Computed values

ordered Sn0.25Ge0.375Si0.375 (P3m1, trigonal), at 4 GPa; GFN1-xTB (tight binding) (remark: without LO-TO splitting); highest zone-center phonon frequency: 469 cm⁻¹
tetragonal lead titanate (P4mm, tetragonal), +2.4% biaxial strain in the (001) plane, other dimensions held; GW (G₀W₀@LDA); calculated smallest direct gap: 3.672 eV
RuCuAl4 (Cmmm), -1.5% biaxial strain in the (100) plane; r2SCAN meta-GGA; density of states within about 0.2 eV of the Fermi level: 0.290 states/eV per atom; energy relative to the unstrained cell: 5.308 meV/atom; mean in-plane stress, positive in tension: -4.251 GPa
Rb4Co3ZnF12 (Cmmm, orthorhombic); PBE+U; formation energy: -2.66 eV per atom
Y2Co12As7 (P-6, hexagonal); DFT (PBE); net magnetic moment: 0.28 μB per atom [expt.: Y2Co12As7 (P63/m): saturation moment per atom 0.18 μB (powder, 1.8 K, SQUID magnetometry at 7 T)]
InAlTe3 (Cm, monoclinic); PBE+D3(BJ); mean distance from the Te site to its first shell of neighbours: 2.787 Å
calcium chloride (CaCl2) (Fm-3m, cubic), +3.38% shear strain between [110] and [001]; DFT (PBEsol) (remark: without LO-TO splitting); highest zone-center phonon frequency: 195 cm⁻¹
LaLuAl2O6 (R32, rhombohedral); PW91; calculated band gap: 4.94 eV
tantalum pentoxide (Ta2O5) (Pmm2, orthorhombic); PET-OMat-S (machine-learned potential); volume: 12.8 Å³ per atom [expt.: Ta2O5 (Pmmm): volume 12.73 Å³/atom (diffraction)]
NdGa (Cmcm), +1% biaxial strain in the (010) plane; DFT (PBE); longest distance from Ga to its first shell of neighbours: 2.644 Å; strain normal to the (010) plane: -0.860 %
NbMoCo4 (F-43m, cubic); rSCAN; calculated band gap: 0.00 eV
LuYAl2O6 (P-3m1), on the lattice of LaYAl2O6; DFT (PBEsol); calculated smallest direct gap: 3.412 eV
magnesium silicon nitride (MgSiN2) (R3m, rhombohedral); MACE-MPA-0 (machine-learned potential); formation energy: -0.88 eV per atom
Li2TaPO6 (R-3, rhombohedral); HSE06@PBE; calculated smallest direct gap: 5.737 eV
aluminum nitride (AlN), +0.5% biaxial strain in the (0001) plane; DFT (PBEsol); energy relative to the unstrained cell: 0.689 meV/atom; mean in-plane stress, positive in tension: 2.221 GPa
Pb2SSe (P2/m), +2% biaxial strain in the (010) plane; DFT (PBEsol); longest distance from Se to its first shell of neighbours: 3.095 Å; strain normal to the (010) plane: -1.470 %
WMoN2 (P3m1), +2.4% uniaxial strain along [11-20]; DFT (PBEsol); lattice constant a: 2.838 Å; lattice constant c: 11.36 Å; density: 12.72 g/cm³; mean distance to the nearest neighbour: 2.143 Å; shortest distance from W to its first shell of neighbours: 2.118 Å; longest distance from W to its first shell of neighbours: 2.239 Å
RbSrVO4 (P212121); r2SCAN meta-GGA; largest spin moment on one atom: 0.000 μB
CdSiO3 (Cm); SevenNet-0 (machine-learned potential); formation energy: -1.87 eV per atom [expt.: CdSiO3 (phase not stated): formation enthalpy -271.06 kcal/mol (298 K)]
InGa3O6 (Cm); DFT-LDA; mean electron effective mass: 0.21 electron masses
Y2HfGeO7 (Cm, monoclinic), +1.6% uniaxial strain along [010]; DFT (PBE); energy relative to the unstrained cell: 0.763 meV/atom; uniaxial stress, positive in tension: 1.000 GPa
NaAgCl2 (P4/mmm, tetragonal), +2.4% biaxial strain in the (110) plane; DFT (PBEsol); energy relative to the unstrained cell: 4.485 meV/atom; mean in-plane stress, positive in tension: 1.464 GPa
Tl2ClBr (P4/mmm); DFT-LDA; mean electron effective mass: 0.31 electron masses
La2MnAlO6 (P4/mmm, tetragonal), at 8 GPa; HSE06 hybrid DFT; largest spin moment on one atom: 3.345 μB